r²SCAN run on As6Ba3Fe4Ni2 [C2/m, monoclinic] finished: total magnetic moment per atom = 0.0 μB per atom
r²SCAN run on CsH2Ni [Cmcm, orthorhombic] finished: density = 4.17 g cm⁻³, E_hull (compound itself excluded from the hull) = 44 meV/atom, cohesive energy = 2.68 eV per atom, electronic DOS g(EF) = 0.19 per eV per atom
r2SCAN+rVV10 run on FOTi [Cmmm, orthorhombic] finished: total magnetic moment per atom = 0.0 μB per atom
r2SCAN+rVV10 run on H3O7PU [P21/c, monoclinic] finished: formation energy = -2.2 eV per atom
GGA-PBE run on palmierite-type Ba3Nb2O8 [R-3m] finished: formation energy = -2.9 eV per atom
r2SCAN+rVV10 run on kermesite (OS2Sb2) finished: volume per atom = 22 Å3/atom [expt.: volume 22.01 Å³/atom (diffraction)]
r2SCAN+U run on AgCs2F6Mn [I4/mmm, tetragonal] finished: density = 5.16 g cm⁻³, E_hull (compound itself excluded from the hull) = 10 meV/atom
r2SCAN+rVV10 run on ilmenite-type O3SnTi finished: density = 4.69 g cm⁻³, E_hull (compound itself excluded from the hull) = 27 meV/atom, cohesive energy = 5.97 eV per atom
r2SCAN+rVV10 run on AcNaSe2 [P63mc, hexagonal] finished: formation energy = -2.0 eV per atom
HSE run on AgNa2Sb [F-43m, cubic] finished: theoretical Eg = 0.3 eV
HSE run on Cs2NaO8TlW2 [P-3m1, trigonal] finished: volume per atom = 21 Å3/atom
r2SCAN+U+rVV10 run on Cl4Cs2Mn [I4/mmm, tetragonal] finished: density = 3.51 g cm⁻³, E_hull (compound itself excluded from the hull) = -3 meV/atom